DFT results

[HSE06] Ta2Ti3CN4 [P-6m2]: calculated E_gap = 0.00 eV
[HSE06] ZrNb5N6 [#155]: calculated E_gap = 0.00 eV
[revPBE0] MgGeN2 [#166]: calculated E_gap = 4.60 eV; vs observed: MgGeN2 (Pna21): band gap 4.28 eV (film, optical transmittance)
[r2SCAN] Cd2SbI [#122]: calculated E_gap = 1.10 eV
[HSE06+D3(BJ)] V2MoTe6 [#12], -0.75% strain applied along the [010] axis: calculated E_gap = 0.00 eV
[HSE06] TaCuAl [#189]: calculated E_gap = 0.00 eV
[evGW0@r2SCAN] ordered Ga0.5Al0.5N [#160], P = 2 GPa: calculated E_gap = 4.59 eV
[B3LYP+SOC] Cu2ZnO4 [#141]: calculated E_gap = 2.51 eV
[LDA+U] Zn3InAlS6 [#160]: calculated E_gap = 0.15 eV
[B1WC] Ca2AlNbO6 [#225]: calculated E_gap = 4.48 eV
[HSE06] MnCo3Ga4 [P4/mmm], +3% uniaxial strain along [001], other dimensions held: calculated E_gap = 0.00 eV
[HSEsol] Sc2ZnAl [#225]: calculated E_gap = 0.00 eV